DFT results

Formula & Space group & Case & experiment & Theory & Remark & Result \\
\hline
Nb2MoO8 & P1 & +0.8% biaxial strain in the (001) plane & - & PBEsol & - & ΔE vs. the undeformed cell 1.161 meV atom⁻¹; average of the two in-plane principal stresses (tension taken as positive) 1.628 GPa \\
BC8 Si & - & - & Si (Fd-3m): highest zone-centre phonon 520 cm⁻¹ (Raman scattering) & PBEsol & without LO-TO splitting & top zone-centre optical mode 456 cm-1 \\
LiZrCu4 & F-43m & - & - & r2SCAN & - & lowest Γ-point phonon frequency excluding acoustic modes (imaginary reported as negative) 116.7 cm-1 \\
GaIBr & C2/m & - & - & rVV10 & doubtful: the cell and its end members may not have kept one structure & mixing energy relative to GaI2 and GaBr2 in the C2/m structure 7.612 meV atom⁻¹ \\
MgIn2GeN4 & I-42m & - & - & PBEsol & without LO-TO splitting & top zone-centre optical mode 677 cm-1 \\
cubic Sr2Si & - & (001)-plane biaxial strain: -1.6% & - & HSE06 & - & computed Eg (direct) 0.651 eV \\
TaNi6In & P-6m2 & - & - & PBEsol & - & lowest Γ-point phonon frequency excluding acoustic modes (imaginary reported as negative) 93.61 cm-1; basal-plane resistivity due to electron-phonon scattering at 300 K 47.98 μΩ·cm; ρph(300 K) along c 21.61 μΩ·cm; electron-phonon coupling constant λ 0.182; electron mean free path (EMFP) at 300 K 10.88 nm \\
ScAg2Al3 & P6/mmm & - & - & PET-OMat-S (machine-learned potential) & - & bulk modulus B 89 GPa \\
Li2TiTeO6 & Fm-3m & - & - & MACE-MPA-0 (machine-learned potential) & - & E_form -1.98 eV/atom \\
ordered In0.5Al0.5Se & C2/c & - & - & HSE06 & - & calculated density 4.451 g/cm^3; average distance from each atom to its closest neighbor 2.569 Å; a-axis length 10.40 Å; b-axis length 8.621 Å; cell parameter along the c axis 6.161 Å; β (conventional cell) 125.9 degrees \\
SrLaAg2Ga2 & P-3m1 & - & - & MS-PBEl & - & E_form -0.46 eV/atom \\
Al3GaP2Sb2 & Pm & - & - & PET-MAD-S 1.6 (machine-learned potential) & - & E_form -0.40 eV/atom \\
InSb-IV & Cmcm & - & InSb (F-43m): volume 34.12 Å³/atom (diffraction) & r2SCAN-L & doubtful: it relaxed to a cell whose proportions differ from the given one's by over 8% & average volume per atom 29.0 Å^3/atom \\
TaRhRu2 & I-4m2 & - & - & MACE-MPA-0 (machine-learned potential) & - & bulk modulus B 280 GPa \\
NaAlSe2 & C2 & [010] axis strained by +2.4%, remaining dimensions unchanged & - & r2SCAN & - & static dielectric constant ε0 4.5 \\
Cs2B2ZrO6 & R-3m & - & - & LDA & doubtful: it includes the strain energy of another functional's geometry & E_form -2.89 eV/atom \\
HfIn3 & Fmmm & - & - & SG4 & - & average volume per atom 21.6 Å^3/atom \\
BaMgPd2 & R-3m & - & - & r2SCAN & - & E_form -0.58 eV/atom \\
HfVW & P3m1 & lattice fixed to that of TiVW & - & PBEsol & - & resistivity–mean free path product in the basal plane 6.760 10⁻¹⁶ Ω m²; ρ0 × λ (∥ c) 5.776 10⁻¹⁶ Ω m² \\
Mo2NbSi2 & P4/mbm & - & - & r2SCAN+SOC & - & E_form -0.37 eV/atom \\
monoclinic AlNbO4 & - & (001)-plane biaxial strain: +1% & - & SOGGA & - & computed Eg (direct) 3.814 eV \\
MgH2CdO2Cl2 & P3m1 & - & - & evGW0@r2SCAN & - & computed VBM–CBM gap 5.62 eV \\
Ti3Co2Ni3 & P-62m & - & - & SG4 & - & average volume per atom 12.4 Å^3/atom \\
AgAlSe2 & P42/m & - & AgAlSe2 (I-42d): volume 23.83 Å³/atom (diffraction) & r2SCAN & - & average volume per atom 29.9 Å^3/atom \\